Computed values

| crystal | symmetry | case | experiment | method | result |
|---|---|---|---|---|---|
| theta-dinickel silicide | P6$_{3}$/mmc | (11$\bar{2}$4) surface, NSP calculation | Ni2Si (Pnma): work function = 4.79 eV (polycrystal) | r2SCAN meta-GGA | electron work function 4.93 eV |
| orthorhombic Pd$_{3}$Sb$_{2}$P | Cmc2$_{1}$ | hydrogen interstitial defect | - | r2SCAN meta-GGA | E$_{bind}$ (single H interstitial) -0.86 eV; lattice volume expansion due to a single hydrogen interstitial 12.3 Å³; net spin moment change of the simulation cell after inserting one hydrogen atom 0.00 μB |
| KYCu2O4 | P4/mmm | - | - | r2SCAN meta-GGA | magnetic moment per atom 0.00 μ_B/atom |
| orthorhombic barium aluminum oxide (BaAl$_{2}$O$_{4}$) | Pnma | - | BaAl2O4 (P6322): volume = 14.88 Å³/atom (diffraction) | r2SCAN meta-GGA | volume per atom 12.0 Å3/atom |
| Gd6WO12 | R-3 | face: (2 1 1) | - | r2SCAN+rVV10 | surface energy γ of the (211) face with its energetically favored termination 1.14 J m-2 |
| Nb48Si15Sb | P1 | (-111) surface | - | r2SCAN meta-GGA | E$_{surf}$ 2.39 J m-2 |
| orthorhombic CsTlF$_{4}$ | Pbcm | (100) surface | - | r2SCAN meta-GGA | E$_{surf}$ 0.29 J m-2 |
| Ca2Ga2O2Se3 | P-3m1 | - | - | PBE0 | volume per atom 22.1 Å3/atom |
| Y6In2N | Fm-3m | (100) surface | - | r2SCAN meta-GGA | E$_{surf}$ 1.02 J m-2 |
| orthorhombic Mg$_{2}$VO$_{3}$ | Immm | - | - | r2SCAN+U | shear elastic modulus 126 GPa; elastic modulus (E) 305 GPa |
| Ba16Ag8Sc7AlO32 | I4/mmm | (001) surface | - | r2SCAN meta-GGA | E$_{surf}$ 2.74 J m-2 |
| monoclinic CaY$_{2}$Te$_{4}$ | P2/m | - | - | r2SCAN+rVV10 | ρ 5.06 g/cm3; energy above the convex hull of competing phases 13 meV atom⁻¹; cohesion energy 4.73 eV per atom |